Calculations on rock-salt YbS [Fm-3m] with MS2 yield a mean atomic volume of 20.9 Å³ per atom. In the lab, it shows a volume of 22.87 Å³/atom (diffraction).
Calculations on orpiment (arsenious sulfide) (lattice parameters and atomic positions from r2SCAN+rVV10) with an optimally tuned hybrid with spin-orbit coupling yield a calculated bandgap of 2.94 eV. When it is measured, the band gap is 2.6 eV (monoclinic).
Calculations on Lu5Si3 [P63/mcm, no. 193] with B3LYP yield an a-axis length of 8.273 Å and a lattice parameter c of 6.256 Å. In the lab, Lu5Si3 (P63/mcm) shows a = 8.2, c = 6.142 Å (diffraction).
With GGA-PBE, we obtain for EuCdGeSe4 [Ama2, no. 40] a site-resolved spin magnetic moment of Eu of 6.78 Bohr magnetons.
Calculations on ilmenite-type cobalt titanium trioxide with DFT-LDA yield an a-axis length of 4.882 Å and a lattice parameter c of 13.116 Å. Measurements on it find a = 5.066, c = 13.918 Å (ilmenite type, 298 K, X-ray diffraction).
Calculations on CsCdInTe3 [C2/c, no. 15] (lattice parameters and atomic positions from r2SCAN+rVV10) with G0W0 from r2SCAN yield a calculated bandgap of 2.59 eV. Experimentally, it has a band gap of 1.78 eV (direct).
Calculations on karrooite (magnesium dititanate) [Cmcm, no. 63] with HSE06+D3 yield a C33 of 288 GPa, a C44 of 88.7 GPa and a C66 of 56.2 GPa.
With revPBE+D3, we obtain for KEuGeS4 [P21, no. 4] a site-resolved spin magnetic moment of Eu of 6.38 Bohr magnetons.
Calculations on MnGeAs2 [I-42d] with DFT-LDA yield a ΔHf of 0.20 eV atom⁻¹.
With r2SCANh, we obtain for niobium(V) iodide [P-1, no. 2] an a-axis length of 7.267 Å, a b of 7.849 Å, a lattice parameter c of 10.591 Å, a unit cell angle ∠(b, c) of 109.29 deg, a β angle of 91.14 deg and an interaxial angle gamma of 116.01 deg. Experimentally, it has a = 7.591, b = 10.322, c = 6.977 Å (X-ray diffraction, on the paper's own axes).
With B3LYP, we obtain for α-nickel sulphide [P63/mmc, no. 194] a mean atomic volume of 15.2 Å³ per atom. In the lab, it shows a volume of 13.71 Å³/atom (300 K, diffraction).
Calculations on phenakite-type dilithium tetrafluoroberyllate with rev-vdW-DF2 yield a calculated bandgap of 7.54 eV.
Calculations on tetragonal potassium azide (at the r²SCAN equilibrium geometry) with r2SCAN with independent particles and HSE06's gap, where absorption reaches 1 per μm yield a calculated optical gap E_opt of 5.88 eV.
With revPBE, we obtain for CdI2-type manganous iodide (remark: it relaxed far from the starting structure; in its own antiferromagnetic order) a net magnetic moment μ of 0.00 Bohr magnetons per atom.
Calculations on LuNiSi3 [Cmmm, no. 65] with B3LYP yield a Debye temp. of 456 K.
With BEEF-vdW, we obtain for D03 triiron silicide a site-resolved spin magnetic moment of Fe of 2.60 Bohr magnetons. Experiment gives it an ordered moment of 1.35 μB (DO3 ordered, for Fe, polarized neutron diffraction).
Calculations on γ-nickel with DFT-LDA yield a net magnetic moment μ of 0.61 Bohr magnetons per atom. Experimentally, Ni (Fm-3m) has a saturation moment per atom of 0.604 μB (fcc, 0 K).
With MS2, we obtain for dilithium oxide [Fm-3m, no. 225] a mean atomic volume of 7.9 Å³ per atom. In experiments on it, the volume is 8.19 Å³/atom (diffraction).
Calculations on LuCoC2 [Amm2, no. 38] with vdW-DF3-opt2 yield a vL of 5.83 km s⁻¹, a shear-wave speed of 3.31 km s⁻¹ and a Debye temp. of 485 K. As measured, LuCoC2 (Amm2) has a Debye temperature of 444 K (orthorhombic CeNiC2-type, calorimetric, low temperature specific heat).
Calculations on BiCdO2Cl [P21/m] with HSE yield a calculated bandgap of 3.98 eV.
Calculations on CdCl2-type cobaltous chloride with PBE+D3 (remark: D3 may have made this false; in its own antiferromagnetic order) yield a net magnetic moment μ of 0.00 Bohr magnetons per atom.
With HSE, we obtain for ZnCr2O4 [Fd-3m] (on the r2SCAN structure) (remark: on the structure from r²SCAN) a high-frequency dielectric constant of 4.36.
With r2SCAN+rVV10 with independent particles and G0W0's gap, at long wavelengths, we obtain for hexagonal gallium monosulfide (lattice parameters and atomic positions from r2SCAN+rVV10) a RI of 2.43 and a linear birefringence of 0.0495. Measurements on GaS (P63/mmc) find a refractive index of 2.715 (at 633 nm).
With PBE0, we obtain for YAB (YAl3(BO3)4) [R32] a ΔHf of -2.97 eV atom⁻¹.
Calculations on europous oxide [Fm-3m, no. 225] with r2SCAN0 yield a Debye temp. of 357 K. When EuO (Fm-3m) is measured, the Debye temperature is 353 K.
Calculations on rock-salt muriate of potash [Fm-3m, no. 225] with AM05 yield a calculated bandgap of 5.17 eV. In experiments on it, the band gap is 8.5 eV (rock-salt, approximate).
Calculations on full-Heusler Co2MnSi with r2SCAN0 yield a mean atomic volume of 11.9 Å³ per atom. Measurements on it find a volume of 11.09 Å³/atom (diffraction).
With r2SCAN+D3, we obtain for BaGa2Si2O8 [C2/c, no. 15] a calculated smallest direct band-gap energy Eg,dir of 4.86 eV.
Calculations on KSi2P3 [C2/c, no. 15] with r²SCAN yield a ΔHf of -0.44 eV atom⁻¹.
Calculations on tetragonal PbTiO3 [P4mm] with revPBE (remark: it relaxed far from the starting structure) yield a calculated smallest direct band-gap energy Eg,dir of 2.92 eV.
With PBE0, we obtain for TlBiS2 [R-3m] a ΔHf of -0.43 eV atom⁻¹.
Calculations on CsCl-type RuGa with PBE0 yield a ΔHf of -0.46 eV atom⁻¹. Experiment gives it a formation enthalpy of -70.8 kJ/mol (give or take 0.024, by direct synthesis calorimetry).